First-principles data

| Crystal | Space group | System | Method | Result | lab value |
|---|---|---|---|---|---|
| CaTe | F-43m | - | r²SCAN+rVV10 | K0 28 GPa | CaTe (Fm-3m): bulk modulus 42 GPa (powder) |
| SrB2O8H8 | P4/nnc | - | r²SCAN+rVV10 | ρ 2.33 g cm⁻³; formation energy ΔEcp relative to the most competing phases 88 meV atom⁻¹; crystal binding energy relative to isolated atoms 4.64 eV per atom | Sr(B(OH)4)2 (monoclinic): density 2.62 g/cm³ (X-ray density, X-ray diffraction) |
| LiNi3C | Pm-3m | - | r2SCAN meta-GGA | calculated energy gap 0.00 eV | - |
| ordered Cs0.5K0.5FeO2 | P21 | - | r2SCAN meta-GGA | E_f -1.79 eV per atom | - |
| Li2MnCrO4 | C2/m | start: r²SCAN | DFT (r²SCAN) | band gap of the r2SCAN starting point for G0W0 0.92 eV | - |
| CaGeSi3 | R3m | - | r2SCAN meta-GGA | volume 21.6 Å3/atom | - |
| PtBaGe | P213 | - | the RPA on formation and cohesion (on PBEsol's orbitals) | ΔEf^RPA -0.93 eV per atom | - |
| ScLaN2 | P63/mmc | - | HSE06 hybrid DFT | calculated smallest direct gap 1.83 eV; ρ 6.19 g cm⁻³; formation energy ΔEcp relative to the most competing phases 154 meV atom⁻¹ | - |
| LiTlPo | P63mc | - | r²SCAN+rVV10 | ρ 7.96 g cm⁻³; formation energy ΔEcp relative to the most competing phases 44 meV atom⁻¹; crystal binding energy relative to isolated atoms 2.71 eV per atom | - |
| Li6O5 | P31m | - | G0W0@HSE06 | minimum direct energy gap Eg from HSE06-based G₀W₀ 7.15 eV; G0W0 offset of the lowest direct gap above the band gap (HSE06 starting point) 0.28 eV | - |
| RbEuO2 | R-3m | - | the free ion's multiplets | 300 K effective moment of the f-block ion in the free-ion limit 3.1 Bohr magnetons | - |
| CZTS | Pm | - | r2SCAN meta-GGA | E_f -0.49 eV per atom | Cu2ZnSnS4 (I-4): formation enthalpy -468 kJ/mol (at 298 K, by reaction calorimetry from simple sulphides) |
| NOBr3 | P21/m | - | r²SCAN+D4 | volume 28.1 Å3/atom | - |
| Li2ZnO2 | Cm | - | HSE06 hybrid DFT | magnetization M 0.00 μB/atom | - |
| zinc-blende GaSb | F-43m | - | HSEsol | E_f -0.23 eV per atom | formation enthalpy -41.8 kJ/mol (298 K) |
| AuRbSeS | Cmmm | - | r²SCAN+rVV10 | E_f -0.69 eV per atom | - |